CuPt-ordered GaP$_{0.5}$As$_{0.5}$, (11$\bar{2}$0) surface plane, 8.0 Å film / SCAN / calculated minimum direct band gap: 1.817 eV; vs lab value: GaP0.5As0.5 (alloy, F-43m): smallest direct gap = 2.04 eV (polycrystal, 1e+17 carriers per cm³, 300 K, electroreflectance)
NiSeTe in No. 156, (11$\bar{2}$0) surface plane, 3.7 Å film / PET-OMat-S (machine-learned potential) / surface energy γ: 0.35 J m-2
H2Al2S3O, sheet / DFT (PBE) (remark: doubtful: the cell and its end members may not have kept one structure) / mixing enthalpy ΔH$_{mix}$ with respect to HAlO$_{2}$ and HAlS$_{2}$ in the same 2D structure: 102.4 meV/atom
S$_{3}$Se$_{3}$Sn$_{2}$Ti, two-dimensional structure / DFT (PBEsol) / avg. NN distance r$_{NN}$: 2.518 Å / distance between the outermost atomic planes: 2.964 Å / unit-cell edge length a: 6.350 Å / average distance from Ti to its 6 nearest neighbors: 2.524 Å / average distance from Sn to its 6 nearest neighbors: 2.637 Å
MoC in P63/mmc, Sb substituting for Mo, 1 in 18 / DFT (PBE) (remark: doubtful: it includes the strain energy of another functional's geometry) / energy of substitution: 5.53 eV
BiSbSeTe$_{2}$ in No. 6 / PET-OMAD-S+D3(BJ) (machine-learned potential) / VRH shear modulus G: 22.40 GPa / isotropic Young's modulus in the Voigt–Reuss–Hill (VRH) scheme: 58.23 GPa
InNaPbPt in No. 216, (110) surface plane, 4.9 Å film / DFT (PBEsol) / avg. NN distance r$_{NN}$: 2.819 Å / film thickness measured between the outermost atomic centers: 3.899 Å / minimum distance between any two atoms: 2.634 Å
CaPt$_{4}$Sc in No. 216 / DFT (PBE) / mean density of states in a window of roughly ±0.4 eV centred on E$_{F}$: 0.677 states/eV per atom
AsGaInN in No. 160, (11$\bar{2}$0) surface plane, 5.7 Å film / DFT (PBE) / ionisation energy: 4.98 eV
ordered Mg$_{0.75}$Cd$_{0.25}$ in No. 221 / DFT-LDA / unit-cell edge length a: 4.338 Å / crystal density: 3.770 g/cm3 / avg. NN distance r$_{NN}$: 3.067 Å / minimum distance between any two atoms: 3.067 Å
HgNa$_{3}$ in No. 139, Lu$_{\mathrm{Na}}$ center (next to 4 Hg and 4 Na), 1 in 24 / SCAN (remark: doubtful: it includes the strain energy of another functional's geometry) / energy of substitution: 0.19 eV
GeSi4 in Cm / r2SCAN meta-GGA / unit-cell edge length a: 12.85 Å / cell parameter along the b axis: 3.877 Å / length of lattice vector c: 9.490 Å / interaxial angle β in the conventional cell: 119.5 °
BaPt$_{2}$S$_{3}$ in No. 92, Y$_{\mathrm{Ba}}$ center, 1 in 4 / PET-OMat-S (machine-learned potential) / energy of substitution: 1.06 eV
GaInO$_{6}$Sc$_{2}$ in No. 146 / DFT-LDA / electron effective mass: 0.43 m0
epsilon-MoO$_{3}$, two-dimensional structure, 1 layer / rVV10 / cleavage energy: 0.42 J m-2
NaHgH3 in Pm-3m / DFT (PBE) / mean density of states in a window of roughly ±0.4 eV centred on E$_{F}$: 0.113 states/eV per atom
ordered TiSi$_{0.5}$Ge$_{0.5}$ in No. 187, (010) surface plane, 7.0 Å film / DFT (PBE) / mean density of states in a window of roughly ±0.2 eV centred on E$_{F}$: 1.068 states/eV per atom
Al$_{11}$Ni$_{2}$TaTi$_{2}$ in No. 99, V$_{\mathrm{Al}}^{×}$ center (site 7 of 7), 32-atom cell / DFT (PBE) / average outward displacement of the defect's nearest neighbors: -0.087 Å / largest atomic shift in the host crystal: 0.149 Å
Al$_{2}$As$_{5}$GaIn$_{2}$ in No. 160, (11$\bar{2}$0) surface plane, 6.3 Å film / DFT (PBE) / calculated minimum direct band gap: 0.633 eV
BaCa in Pm-3m / DFT (PBEsol) / heat of formation: 0.03 eV atom⁻¹
AlGaO$_{3}$ in No. 161, (11$\bar{2}$0) surface plane, 4.9 Å film / DFT-LDA / ionisation energy: 7.09 eV
Ba2GeSe2TeS in Pm / r2SCAN meta-GGA / crystal density: 4.826 g/cm3 / avg. NN distance r$_{NN}$: 2.616 Å / unit-cell edge length a: 7.248 Å / cell parameter along the b axis: 7.237 Å / length of lattice vector c: 9.192 Å / interaxial angle β in the conventional cell: 108.4 °
GaAlN2 in Cm, neutral Ga-on-Al antisite (site 1 of 3), 24-atom cell, from the pure elements / PET-OMat-S+D3(BJ) (machine-learned potential) / E$_{form}$: 1.90 eV
orthorhombic GeS, two-dimensional structure, 3 layers / HSE03 / calculated energy band gap: 1.79 eV; vs lab value: GeS (Pnma): band gap = 1.6 eV (nanostructure, 60 layers, absorption edge)
Zn2SnGeO6 in R3, Au substituting for Zn (3-fold site), 1 in 8 / DFT-LDA / energy of substitution: 5.07 eV
Cs3RbAu7Sn2 in R3m / DFT (PBEsol) / crystal density: 8.823 g/cm3 / avg. NN distance r$_{NN}$: 2.938 Å / unit-cell edge length a: 6.855 Å / length of lattice vector c: 29.14 Å / average distance from Cs to its 17 nearest neighbors: 3.911 Å / average distance from Rb to its 17 nearest neighbors: 3.964 Å
Li2BaSi in Pmmn, neutral Ba interstitial, 32-atom cell, from the pure elements / MACE-MPA-0 (machine-learned potential) / E$_{form}$: 1.44 eV
ClCsIRb in No. 99, V$_{\mathrm{Cl}}^{×}$ center, 32-atom cell / r2SCAN meta-GGA / average outward displacement of the defect's nearest neighbors: 0.195 Å / largest atomic shift in the host crystal: 0.739 Å
6H-SZn, (10$\bar{1}$0) surface plane, 10.9 Å film / HSE06@PBE / ionisation energy: 5.87 eV; vs lab value: SZn (phase not stated): ionisation energy = 7.5 eV
BiSbTe$_{3}$ in No. 12, two-dimensional structure, 2 layers / HSE06@PBE / calculated energy band gap: 0.72 eV
rock-salt CNb in No. 225, (110) surface plane, 7.9 Å film / DFT (PBEsol) / E$_{vac}$ − E$_{F}$: 3.87 eV; vs lab value: CNb (Fm-3m): work function = 3.8 eV
GaSb, V$_{\mathrm{Ga}}^{×}$ center, 32-atom cell, Sb-rich / r2SCAN+D4+SOC (remark: doubtful: it includes the strain energy of another functional's geometry) / E$_{form}$: 2.12 eV